Task: estimate the HSE06@PBE result for a sheet of GeBrI (P3m1) (3 layers) (remark: doubtful).
Answer: electron affinity χ 3.3 eV

Q: What does HSE06@PBE give for In2Ga2AlAs5(010) surface (Cm) (4.1 Å thick film)?
A: The electron affinity χ is 3.3 eV.

Q: What does PBE give for a nanosheet of SnGeNBr?
A: The electron affinity χ is 4.5 eV.

Q: What does PBEsol give for BiPO4(001) surface (Cmcm) (7.2 Å thick film)?
A: The electron affinity χ is 3.2 eV.

Q: What does PBE0@PBE give for K2S3(100) surface (Cmc21) (7.1 Å thick film)?
A: The electron affinity χ is 2.2 eV.

Q: What does PBE give for the (11-20) surface of SnSiGe2 (P3m1) (6.2 Å film, hydrogen-capped)?
A: The electron affinity χ is 3.3 eV.

Q: What does SCAN give for a nanosheet of WSSe (R3m) (3L) (remark: doubtful)?
A: The electron affinity χ is 3.4 eV.

Task: estimate the HSE03 result for a sheet of GeSb2Te4 (remark: doubtful).
Answer: electron affinity χ 4.7 eV

Task: estimate the LDA result for a nanosheet of CdI2-type PtSe2 (2L).
Answer: electron affinity χ 4.9 eV

Task: estimate the HSE06 result for ordered Hf0.25Zr0.75O2(001) surface (Immm) (6.9 Å thick film).
Answer: electron affinity χ 3.2 eV

Q: What does HSE06 give for CuPt-ordered Ga0.5Al0.5As(11-20) surface (4.1 Å thick film)?
A: The electron affinity χ is 3.4 eV.

Q: What does PBE give for a nanosheet of GeSb2S2Te2 (R3m) (2L) (remark: doubtful)?
A: The electron affinity χ is 5.1 eV.

Q: What does PBE give for NaCl(110) surface (16.1 Å thick film)?
A: The electron affinity χ is 2.0 eV.
In experiments on NaCl (Fm-3m), the electron affinity is 0.8 eV (published photoelectric threshold minus luminescence-excitation gap).

Task: estimate the HSE06@PBE result for the (11-20) surface of Zn2SSe (P3m1) (3.9 Å film).
Answer: electron affinity χ 3.0 eV

Q: What does LAK give for a nanosheet of AgNO2 (Imm2) (5L)?
A: The electron affinity χ is 5.5 eV.

Q: What does PBEsol give for rutile-type ZrO2(001) surface (4.8 Å thick film)?
A: The electron affinity χ is 2.2 eV.
In experiments on ZrO2 (phase not stated), the electron affinity is 2.07 eV.

Task: estimate the r2SCAN+rVV10 result for Y2Sc2InN5(110) surface (I4/mmm) (9.5 Å thick film).
Answer: electron affinity χ 2.9 eV

Q: What does PBEsol give for Sn2SiGe3(11-20) surface (P3m1) (hydrogen-terminated film, 6.3 Å thick)?
A: The electron affinity χ is 3.5 eV.

Q: What does PBE give for a (10-10) slab of Sc2AlN3 (approximately 8 Å thick, {211} in cubic notation, with yttrium replacing the outermost scandium)?
A: The electron affinity χ is 2.6 eV.

Q: What does HSE06@PBE give for B1 NaH(001) surface (21.6 Å thick film)?
A: The electron affinity χ is 0.8 eV.

Q: What does HSE06@PBE give for Ga3PAs2(100) surface (Imm2) (7.9 Å thick film)?
A: The electron affinity χ is 3.7 eV.

Task: estimate the HSE06@PBE result for beta-Ga2O3(001) surface (22.6 Å thick film).
Answer: electron affinity χ 5.2 eV
Experimentally, Ga2O3 (C2/m) has an electron affinity of 4 eV (approximate).

Q: What does RPBE give for the (10-10) surface of wurtzite InAs (P63mc) (14.9 Å film)?
A: The electron affinity χ is 4.1 eV.
Experiment gives InAs (phase not stated) an electron affinity of 4.9 eV (vacuum-cleaved surface).

Q: What does PBEsol give for BaSrF2I2(010) surface (P21/m) (6.8 Å thick film)?
A: The electron affinity χ is 1.6 eV.